Cd1 Er2 S4 (Fd-3m) by MS2 → a 11.120 Å; vs measured: a = 11.135 Å (spinel)
AlB2-type TaB2 (P6/mmm) by LAK → aggregate shear modulus 200 GPa, polycrystalline Young's modulus E 494 GPa, Poisson coefficient ν in the isotropic approximation 0.236, second-order elastic constant C11 615 GPa, second-order elastic constant C12 147 GPa, second-order elastic constant C13 213 GPa; vs measured: shear modulus 228 GPa (powder), Young's modulus 551 GPa
defect chalcopyrite CdIn2Te4 (I-4) by DFT-PBEsol → volume per atom 34 Å³ per atom; vs measured: volume 34.10 Å³/atom (diffraction)
Ni5 Pr1 (P6/mmm) by optB86b-vdW (remark: 4f moments left out) → spin magnetic moment of Ni 0.36 μB
cubic zirconium tungstate (P2_13) by vdW-DF3-opt2 → second-order elastic constant C33 146 GPa, second-order elastic constant C44 25.3 GPa, second-order elastic constant C66 25.3 GPa; vs measured: C44 27.4 GPa (alpha, cubic, 300 K, resonant ultrasound)
barium manganese fluoride (BaMnF4) (Cmc2_1) by PBEsol, at 300 K with vibrations, on the crystal relaxed again in that → volume per atom 16 Å³ per atom; vs measured: volume 15.93 Å³/atom (245 K, diffraction)
spinel cadmium chromium sulfide (Fd-3m) by B3LYP → total magnetic moment per atom 0.9 μB per atom; vs measured: saturation moment per atom 0.8571 μB
rock-salt magnesium sulfide by OFR2 → volume per atom 17 Å³ per atom; vs measured: volume 17.61 Å³/atom (diffraction)
KClO4 (Pnma) by r2SCANh → volume per atom 15 Å³ per atom; vs measured: volume 14.80 Å³/atom (120 K, diffraction)
D022 VNi3 by DFT-r2SCAN → volume per atom 11 Å³ per atom; vs measured: volume 11.31 Å³/atom (diffraction)
A15 triniobium tin (Pm-3n) by HSE06+D3 → volume per atom 18 Å³ per atom; vs measured: volume 18.33 Å³/atom (diffraction)
α-quartz-type gallium arsenate (P3_121) by optB86b-vdW → aggregate shear modulus 21.4 GPa, polycrystalline Young's modulus E 53.9 GPa, Poisson coefficient ν in the isotropic approximation 0.259, second-order elastic constant C11 53.6 GPa, second-order elastic constant C12 22.4 GPa, second-order elastic constant C13 24.4 GPa; vs measured: C11 59.32 GPa (single crystal, Brillouin spectroscopy), C12 21.1 GPa (single crystal, Brillouin spectroscopy)
CdSiP2 (I-42d) by OFR2 → aggregate shear modulus 40.4 GPa, polycrystalline Young's modulus E 104 GPa, Poisson coefficient ν in the isotropic approximation 0.289, second-order elastic constant C11 124 GPa, second-order elastic constant C12 60.1 GPa, second-order elastic constant C13 66.5 GPa
Cd1 Eu1 Ge1 Se4 (Ama2) by optB88-vdW → enthalpy of formation -0.9 eV/atom
layered perovskite strontium pyroniobate (Cmc2_1) by HSEsol → optical dielectric constant 4.17
C1b MnPtSn by PET-OMATPES (a learned potential that was trained on r2SCAN), at its own relaxed structure and not DFT's → volume per atom 20 Å³ per atom; vs measured: volume 20.48 Å³/atom (diffraction)
NaBO2 (R-3c) by BEEF-vdW → a 12.002 Å, unit-cell parameter c 6.602 Å; vs measured: a = 11.94, c = 6.49 Å
cubic KTO by revTPSS (remark: the highest polar mode's) → zone-center transverse-optic mode frequency ωTO 527 cm⁻¹
C15 TaCo2 (Fd-3m) by PBE+D3 → a 6.664 Å; vs measured: a = 6.752 Å (C15)
filled skutterudite PrRu4P12 by SCAN → volume per atom 15 Å³ per atom
KTiO(AsO4) (Pna21) by r2SCAN+rVV10 → enthalpy of formation -2.4 eV/atom
Ba1 O11 V6 (P6_3/mmc) by r2SCAN+D3 → aggregate shear modulus 96.5 GPa, polycrystalline Young's modulus E 251 GPa, Poisson coefficient ν in the isotropic approximation 0.299, second-order elastic constant C11 358 GPa, second-order elastic constant C12 176 GPa, second-order elastic constant C13 129 GPa
2H-gallium(II) sulfide, r2SCAN+rVV10 optimized structure by QSGW with the vertex → computed direct band gap 3.36 eV; vs measured: smallest direct gap 2.83 eV (single crystal, 298 K, E0 reflection peak at zone centre, possibly excitonic, same for both polarizations)
CePt (Cmcm) by PBE0 → total magnetic moment per atom 0.6 μB per atom